crystal  symmetry  case  measured  functional  remark  result
tetragonal ordered Hf0.5Zr0.5SnSi2O8  P-4m2  -  -  r2SCAN  doubtful: it includes the strain energy of another functional's geometry  energy of mixing from HfSnSi2O8 and ZrSnSi2O8 in the I-4m2 structure 0.268 meV/atom
GaN  Cmc21  O substituting for N, under +1.5% of biaxial strain in the (11-20) plane, 1 in 16  -  MACE-MPA-0 (machine-learned potential)  -  substitution energy -1.93 eV
CdMgZn2S3Se  Cm  -  -  r²SCAN+rVV10  -  hole mass (harmonic mean over directions) 0.474 m_e; energy of mixing from CdZn3S3Se and CdMg3S3Se in the R3m structure 6.154 meV/atom
CdZn3S3Se  Cm  neutral Zn-on-Cd antisite, under +1.6% of biaxial strain in the (001) plane (on the ordered crystal's own axes), 32-atom cell  -  HSE03  -  theoretical widest gap near the Fermi level 2.336 eV; theoretical gap between filled and empty levels 2.336 eV
(11-20) trigonal Ge3 Si2 Sn1 surface  P3m1  hydrogen-terminated film, 4.1 Å thick  -  r2SCAN  -  ionization energy 5.12 eV
(0001) Na3As-type rubidium arsenide surface  -  10.9 Å thin film  -  WC  doubtful: the gap is so narrow that the bands may be crossed or inverted  theoretical band gap 0.13 eV
Ti3Rh5  Pbam  -  a = 5.36, b = 10.42, c = 4.08 Å (diffraction, on the paper's own axes)  PBE  -  lattice constant a 5.407 Å; lattice constant b 10.50 Å; lattice constant c 4.121 Å
rhombohedral ordered Ga0.5Al0.5Sb0.5As0.5  R3m  -  -  r2SCAN  -  lattice constant a 4.176 Å; lattice constant c 20.53 Å; density 4.714 g/cm³; mean distance to the nearest neighbour 2.512 Å; shortest distance between two atoms 2.465 Å
cadmium germanium phosphide chalcopyrite  -  -  static permittivity = 12.02 (chalcopyrite)  PBEsol  doubtful  static permittivity 15.1
GeSi3  P-4m2  In substituting for Ge, 1 in 8  -  PBE  doubtful: it includes the strain energy of another functional's geometry  substitution energy 1.18 eV
(110) tetragonal niobium phosphide surface  I4_1md  7.1 Å thin film  -  r2SCAN  -  mean distance to the nearest neighbour 2.458 Å; distance between the film's outermost nuclei 6.042 Å; shortest distance between two atoms 2.380 Å
rhombohedral gallium(II) sulfide  R-3m  freestanding sheet, 1 ML  -  PET-MAD-S 1.6+D3(BJ) (machine-learned potential)  -  cleavage energy 0.33 J/m2
ordered Zr0.5Ti1.5Te2P  -  neutral vacancy on the Ti sublattice (site 3 of 3) in a sheet, 20 atoms/cell  -  PBE  doubtful  work function 4.85 eV
Fe5Co4Ni  P4/mmm  (110) surface, 7.9 Å film  -  WC  -  net moment 2.16 μB/atom
cubic BAs  F-43m  neutral As interstitial, 32-atom cell  -  PBE  doubtful: the moment doesn't fit the electron count, so bands are partly filled on this k-mesh  net spin moment of the cell 0.778 μB; largest spin moment on one atom 0.234 μB
orthorhombic Hf2 Nb1 O8 Ti1  Pmmm  -  -  PBE  doubtful: it includes the strain energy of another functional's geometry  energy of formation -3.14 eV/atom